Calculated properties

- CdIBr in P4/nmm, tetragonal, on the lattice of PbIBr: WC (remark: doubtful) density of states within about 0.2 eV of the Fermi level 0.186 states/eV per atom
- CdGePAs in R3m, rhombohedral, -3% uniaxial strain along [0001]: DFT-PBE density of states within about 0.2 eV of the Fermi level 0.324 states/eV per atom
- ordered Ga$_{0.5}$Al$_{0.5}$Se$_{0.5}$S$_{0.5}$ in P3m1, trigonal: r²SCAN+D3(BJ) hole mass (harmonic mean over directions) 0.487 m_e
- ordered MgS$_{0.25}$Se$_{0.25}$Te$_{0.5}$ in Cm, monoclinic: DFT-PBEsol density 3.377 g/cm³, mean distance to the nearest neighbour 2.564 Å, lattice constant a 13.98 Å, lattice constant b 8.665 Å, lattice constant c 10.26 Å, β of the conventional cell 132.8 °
- Sn$_2$GeTe$_3$ in P$\bar{3}$m1, trigonal, +2% uniaxial strain along [0001]: DFT-r2SCAN volume 30.5 Å³ per atom
- K$_2$PtC$_2$ in P$\bar{3}$m1, trigonal: r²SCAN+rVV10 volume 23.3 Å³ per atom
- WMo in Imma: DFT-r2SCAN density of states within about 0.2 eV of the Fermi level 0.474 states/eV per atom
- MgAgAs-type ScAuSn: DFT-PBEsol volume 22.2 Å³ per atom [measured: volume 22.04 Å³/atom (diffraction)]
- SnBr$_2$ in Pnma, orthorhombic: rev-vdW-DF2 calculated band gap 2.61 eV [measured: band gap 3.4 eV]
- HfZrVN$_3$ in Imm2, orthorhombic, +2% biaxial strain in the (001) plane: LDA (VWN) density of states within about 0.2 eV of the Fermi level 0.554 states/eV per atom, spin polarisation near the Fermi level 20.68 %, largest spin moment on one atom 0.862 μB
- ordered KBeAs$_{0.5}$Sb$_{0.5}$ in P$\bar{6}$m2, hexagonal: HSE06@PBE calculated band gap 1.15 eV
- CdGeCO in R3m, rhombohedral: SevenNet-0 (machine-learned potential) volume 15.9 Å³ per atom
- ordered Ta$_{0.5}$Nb$_{0.5}$As$_{0.5}$P$_{0.5}$ in Cm, monoclinic, +2.4% uniaxial strain along [010]: SevenNet-l3i5 (machine-learned potential) energy relative to the unstrained cell 5.628 meV/atom, uniaxial stress, positive in tension 4.434 GPa
- W3MoS6Te2 in Pm, -0.75% biaxial strain in the (001) plane: PBE+D3(BJ) mean electron effective mass 0.58 electron masses
- SnSrHf2O6 in P4/mmm, at 12 GPa: DFT (LDA) calculated smallest direct gap 3.118 eV
- FeCoPdNi in Pmmm, orthorhombic, -1.5% uniaxial strain along [010]: DFT-PBEsol density of states within about 0.2 eV of the Fermi level 0.746 states/eV per atom, spin polarisation near the Fermi level -61.98 %, largest spin moment on one atom 2.903 μB, energy relative to the unstrained cell 1.261 meV/atom, uniaxial stress, positive in tension -2.169 GPa
- Na2TaNbO6 in R3: HSE06@PBE calculated band gap 4.70 eV
- CsCl-type IrAl: PET-OMAD-S (machine-learned potential) volume 13.4 Å³ per atom
- Hf$_2$Nb$_3$ in Fmmm, orthorhombic, +1.5% biaxial strain in the (100) plane: DFT-PBEsol volume 19.3 Å³ per atom
- MgH2O2, sheet: DFT (LDA) mean in-plane Young's modulus of the sheet 67.65 N/m
- Sc$_5$InN$_6$ in P2/m, monoclinic, -2% uniaxial strain along [010]: MACE-MPA-0 (machine-learned potential) energy relative to the unstrained cell 5.580 meV/atom, uniaxial stress, positive in tension -7.771 GPa
- KCuPbN2 in P-4m2: PET-MAD-S 1.6 (machine-learned potential) volume 19.3 Å³ per atom
- PtPdS$_4$, two-dimensional (2D) nanosheet, -1.5% biaxial strain in its plane: DFT-r2SCAN ionization potential 6.60 eV
- TaSSe in P-6m2: DFT-PBE (remark: doubtful) density of states within about 0.4 eV of the Fermi level 0.645 states/eV per atom